Simulation summary

At the PBEsol+U level, Li3AuI4 (space group Amm2) (on the lattice of Li3AgI4) shows a calculated band gap of 1.5 eV. According to PBEsol, RbMoO3Cl (space group P21/m) (remark: doubtful: it relaxed to a cell whose proportions differ from the given one's by over 8%) has a calculated band gap of 0.1 eV. At the HSE06 level, Zr2Pr2O5S2 (space group I4/mmm) (-1.5% equibiaxial strain in (001)) shows a calculated band gap of 2.8 eV. At the HSE06 level, CdMgSSe (space group R3m) (+0.75% uniaxial deformation along [0001]) shows a calculated band gap of 2.2 eV. At the HSE06 level, MnRbSe2 (space group I-4m2) shows a calculated band gap of 0.0 eV. According to rev-vdW-DF2, SnC6Si (space group Amm2) (ε = +2% along [010], all other strain components zero) has a calculated band gap of 0.0 eV. According to HSE06, Mn4Co8ZnIn3 (space group Pm-3m) (+0.5% biaxial strain in the (110) plane) has a calculated band gap of 0.0 eV. At the HSE06 level, Cr3Te2Se2 (space group C2/m) (remark: doubtful) shows a calculated band gap of 0.4 eV. According to HSE12s, SiGeS4 (space group I-4) (-2% equibiaxial strain in (100)) has a calculated band gap of 3.7 eV. At the PBEsol level, Cd6W (space group Fm-3m) shows a calculated band gap of 0.0 eV. According to HSE06, CoCaSr2S6 (space group P2_1/c) (spin-restricted) has a calculated band gap of 0.0 eV. At the DSH level, strontium hexafluoroplumbate (SrPbF6) (space group R-3) shows a calculated band gap of 7.5 eV. At the HSE06 level, gadolinium cuprate (Gd2CuO4) (space group I4/mmm) (pressurized to 8 GPa) (remark: doubtful: a missing or small moment may come from starting with too little spin, or none) shows a calculated band gap of 0.0 eV. Experiment gives Gd2CuO4 (I4/mmm) at ambient pressure a band gap of 1.41 eV (powder, diffuse reflectance). According to PBEsol, rocksalt zinc(II) oxide (space group Fm-3m) (+1.5% uniaxial deformation along [001]) has a calculated band gap of 0.8 eV. Experiment gives unstrained ZnO (phase not stated) a band gap of 3.37 eV (direct, bulk, approximate). At the WC level, AlBiB2O6 (space group C2) shows a calculated band gap of 4.1 eV. At the MS2 level, Al2Ga2P3Sb (space group R3m) shows a calculated band gap of 0.5 eV.